DFT results

Crystal	Symmetry	System	Method	Remark	Result	measured
Sn3S5Se	P3m1	-1.5% biaxial strain in the (0001) plane	PBE+D3(BJ)	-	mean atomic volume 23 Å^3/atom	-
cubic Ge4 Pd1 Pt3 Ti4	P-43m, no. 215	-	DFT-PBEsol	-	hole effective mass (harmonic mean over directions) 0.698 m_e; polycrystalline shear modulus in the Voigt-Reuss-Hill approximation 61.96 GPa; E_VRH 165.0 GPa; single-crystal elastic constant C11 216.1 GPa; single-crystal elastic constant C12 136.6 GPa	-
monoclinic Nb1 O10 Ta2 V1	Pm, no. 6	-	DFT (LDA)	-	mean atomic volume 11 Å^3/atom	-
NbCu2	P6422	at 4.5 GPa	DFT-PBE	-	volume change -2.380 %	-
argutite (GeO2)	-	+1.5% biaxial strain in the (110) plane	MACE-MPA-0 (machine-learned potential)	-	E_strain 7.618 meV atom⁻¹; average in-plane normal stress (+ tensile, − compressive) 8.120 GPa	-
cubic Hf1 Zn3	Pm-3m, no. 221	-	RPBE	-	bulk elastic modulus 93 GPa	-
rhombohedral Ga1 O3 Sc1	R3c, no. 161	-1% uniaxial strain along [0001]	GLLB-SC	-	computed bandgap 6.5 eV	-
trigonal Cd1 Mg1 O3 Zn1	P3m1, no. 156	-2% biaxial strain in the (11-20) plane	DFT-PBEsol	doubtful	static ε_r 17	-
tetragonal C2 Mo1 V1	P4/mmm, no. 123	on the lattice of TaMoC2	optB88-vdW	-	N(E) within ~0.2 eV of E_F 0.689 states/eV per atom; mean Fermi velocity ⟨v_F⟩ 4.511 10⁵ m/s	-
ScGe2SbTe5	P3m1	+2.4% biaxial strain in the (0001) plane	GLLB-SC	-	hole effective mass (harmonic mean over directions) 0.133 m_e	-
B27 FeB	-	-2.25% biaxial strain in the (001) plane	revTPSS	-	N(E) within ~0.2 eV of E_F 0.796 states/eV per atom; spin polarization ratio near the Fermi energy -62.78 %; maximum local spin moment 1.281 μB	unstrained FeB (Pnma): ordered moment 1.1 μB (for Fe, 4 K, magnetisation)
hexagonal Cl3 Lu1	P63/m, no. 176	-	DFT-PBEsol	-	density 4.926 g/cm^3; average distance from each atom to its closest neighbor 2.640 Å; length of lattice vector a 7.754 Å; lattice parameter c 3.642 Å; average Lu-site bond length (9 nearest neighbors) 2.822 Å	Cl3 Lu1 (monoclinic, C2/m): density 3.98 g/cm³ (298 K, X-ray density)